According to HSE06+D3(BJ), Ga2Te4Zn [#39] (remark: doubtful: it includes the strain energy of another functional's geometry) has a relative energy E_rel (reference: I-4 ordering) of 9.966 meV per atom.
At the B3LYP level, ordered Sc0.5Al0.5N [#187] (applied [1-100]–[0001] shear of +1.5%) shows a calculated minimum direct energy gap of 3.652 eV.
At the PBEsol level, CoAg4Al7 [P2/m] (at 4 GPa) shows an average volume per atom of 15.7 Å^3/atom.
At the PBE level, anti-Th3P4-type La4Sb3 (-0.8% axial strain in the [111] direction) shows an average volume per atom of 32.6 Å^3/atom. As measured, unstrained La4Sb3 (I-43d) has a volume of 32.08 Å³/atom (diffraction).
According to PBE, Al4NiPt3 [#146] (+1.5% axial strain in the [11-20] direction) has an average volume per atom of 14.4 Å^3/atom.
According to GW (G0W0 from PBE), O5SnW [#6] (pressurized to 16 GPa) has a calculated minimum direct energy gap of 2.125 eV.
At the PBEsol level, Ga2PAs [P-4m2] (on the lattice of In2PAs) (remark: without LO-TO splitting) shows an ω_max(Γ) of 250 cm⁻¹.
According to PBE, LaTaO4 [P2/c] has a lattice constant a of 5.343 Å, a unit-cell parameter b of 5.771 Å, a unit-cell parameter c of 5.511 Å, a density of 7.554 g/cc, an average nearest-neighbor distance of 2.018 Å and a lattice angle β of the conventional cell of 96.77 °.
At the LDA level, Rb2LiBiCl6 [P4/mmm] shows a calculated bandgap of 1.34 eV.
At the PET-OMAD-S (machine-learned potential) level, C4TaTiV2 [#13] (+0.75% (100) biaxial strain) shows an average volume per atom of 9.7 Å^3/atom.
According to PBE, Mo2W5 [#69] (-1.5% (001) biaxial strain) has an average volume per atom of 15.8 Å^3/atom.
At the PBE level, B1 NZr shows an average volume per atom of 12.0 Å^3/atom. In experiments on it, the volume is 11.99 Å³/atom (diffraction).
At the r²SCAN level, Ni2RuSi8Ti [#10] shows a density of states within about 0.4 eV of the Fermi energy of 0.265 states/eV per atom.
According to LDA, ordered In0.75Sc0.25N [#156] has an average volume per atom of 14.7 Å^3/atom.
At the PBE level, K5RbS6 [#38] (-1.5% (100) biaxial strain) shows a lattice constant a of 6.074 Å, a unit-cell parameter b of 14.76 Å, a unit-cell parameter c of 8.480 Å, a density of 2.068 g/cc, an average nearest-neighbor distance of 2.672 Å and a minimum first-shell distance around K of 3.132 Å.
According to PET-OMat-S (machine-learned potential), pyrite-type O2Sn has a polycrystalline shear modulus in the Voigt-Reuss-Hill approximation of 97.66 GPa, an aggregate Young's modulus Y (VRH) of 249.7 GPa, an elastic modulus C11 of 311.1 GPa, an elastic modulus C12 of 126.3 GPa, an elastic modulus C44 of 101.3 GPa and a Hill-averaged Poisson ratio of 0.279. Measurements on O2Sn (P42/mnm) find a Young's modulus of 263 GPa (298 K) and a Poisson's ratio of 0.29 (298 K). Measurements on O2Sn (rutile, P42/mnm) find a shear modulus of 101.67 GPa (298 K, Hill average from single-crystal constants, ultrasonic pulse).